First-principles data

[r²SCAN+rVV10] GaN, layered hexagonal, buckling suppressed by constraint, Y dopant on 8.33% of cation sites, stress-free, one quasi-random Ga44Y4N48 cell (remark: not checked against measurements): cell parameter a = 3.364 Å, cell parameter c = 4.708 Å
[r2SCAN] half-Heusler MgNiSb: unit-cell edge length a = 6.0334 Å; vs observed: a = 6.04 Å
[r2SCAN] orthorhombic SrAg (No. 62), axes b < c < a: unit-cell edge length a = 16.667 Å, unit-cell edge length b = 4.772 Å, cell parameter along the c axis = 6.357 Å; vs observed: a = 16.558, b = 4.788, c = 6.385 Å (diffraction, on the paper's own axes)
[LDA] polar orthorhombic (Pca21) ZrO2 with Sc on 6.25% of the cation sites and compensating vacancies on 1.56% of the O sites, stress-free, one quasi-random Zr30Sc2O63 cell (remark: not checked against measurements): cell parameter a = 5.201 Å, unit-cell edge b = 5.015 Å, cell parameter c = 5.041 Å
[r²SCAN+rVV10] rutile TiO2 with 1 Sn for Ti in 16 formula units, stress-free, space group Fmmm, the ideal rutile cell's axes a ≤ b (remark: not checked against measurements): lattice parameter along the a axis = 4.596 Å, cell parameter along the b axis = 4.596 Å, unit-cell edge length c = 2.967 Å, formula-unit volume = 31.34 Å3, largest cell-angle deviation Δθ_max from 90° = 0.1 degrees
[r2SCAN] orthorhombic LuPdGa₂ (No. 63), axes a < c < b: unit-cell edge length a = 4.338 Å, unit-cell edge length b = 9.954 Å, cell parameter along the c axis = 6.529 Å
[LDA] Lu-doped wurtzite AlN with Lu on 33.3% of cation sites, (0001) film at +3% biaxial strain, one quasi-random Al32Lu16N48 cell (remark: not checked against measurements): cell parameter a = 3.389 Å, cell parameter c = 4.853 Å
[r²SCAN+rVV10] Al₀.₇₅Sc₀.₂₅N, layered hexagonal, buckling suppressed by constraint, Lu dopant on 12.5% of cation sites, stress-free, one quasi-random Al30Sc12Lu6N48 cell (remark: not checked against measurements): cell parameter a = 3.469 Å, cell parameter c = 4.346 Å